Calculated properties

Task: estimate the MACE-MPA-0 (machine-learned potential) result for SrCaNb2O6 [Fm-3m] (remark: without LO-TO splitting).
Answer: ω_max(Γ) 728 cm^-1

Q: What does SevenNet-l3i5 (machine-learned potential) give for KMnI3 [P63/mmc] (remark: without LO-TO splitting)?
A: The ω_max(Γ) is 166 cm^-1.

Q: What does SevenNet-0 (machine-learned potential) give for ZrSi2C3 [P3m1] (remark: without LO-TO splitting)?
A: The ω_max(Γ) is 848 cm^-1.

Q: What does SevenNet-l3i5 (machine-learned potential) give for fluorite-type CoSi2 [Fm-3m] (remark: without LO-TO splitting)?
A: The ω_max(Γ) is 300 cm^-1.

Task: estimate the SevenNet-0 (machine-learned potential) result for MgGaAlSe4 (magnesium gallium aluminum selenide) [#82] (remark: without LO-TO splitting).
Answer: ω_max(Γ) 330 cm^-1

Task: estimate the vdW-DF-cx result for zinc silicon nitride [#156] (remark: without LO-TO splitting).
Answer: ω_max(Γ) 994 cm^-1

Q: What does MACE-MPA-0 (machine-learned potential) give for MgZnSiO4 [#24] (remark: without LO-TO splitting)?
A: The ω_max(Γ) is 863 cm^-1.

Experiment gives SrTiO3 (Pm-3m) a highest zone-centre phonon of 546 cm⁻¹ (cubic perovskite, earlier experimental reports).
Q: What does LDA give for cubic SrTiO3 [Pm-3m] (remark: without LO-TO splitting)?
A: The ω_max(Γ) is 559 cm^-1.

Task: estimate the vdW-DF2 result for CaSrO4 [I422] (remark: without LO-TO splitting).
Answer: ω_max(Γ) 737 cm^-1

Task: estimate the PET-OMAD-S+D3(BJ) (machine-learned potential) result for ordered Sc0.25Ga0.25Al0.5N [#111] (remark: without LO-TO splitting).
Answer: ω_max(Γ) 708 cm^-1

Task: estimate the PET-MAD-S 1.6 (machine-learned potential) result for AlB4As5 [#160] (remark: without LO-TO splitting).
Answer: ω_max(Γ) 673 cm^-1

Q: What does vdW-DF-C09 give for the Au-Cd compound Au3Cd [#221] (external pressure of 6 GPa) (remark: without LO-TO splitting)?
A: The ω_max(Γ) is 181 cm^-1.

Q: What does SevenNet-0 (machine-learned potential) give for CuScSn2O6 [Amm2] (remark: without LO-TO splitting)?
A: The ω_max(Γ) is 731 cm^-1.

Q: What does PBE give for Sr2CaO3 [P-3m1] (remark: without LO-TO splitting)?
A: The ω_max(Γ) is 454 cm^-1.

Task: estimate the PET-OMat-S (machine-learned potential) result for ordered Sn0.1Si0.9 [#44] (remark: without LO-TO splitting).
Answer: ω_max(Γ) 493 cm^-1

Task: estimate the GFN1-xTB (tight binding) result for PbSi3C2Ge2 [#156] (remark: without LO-TO splitting).
Answer: ω_max(Γ) 657 cm^-1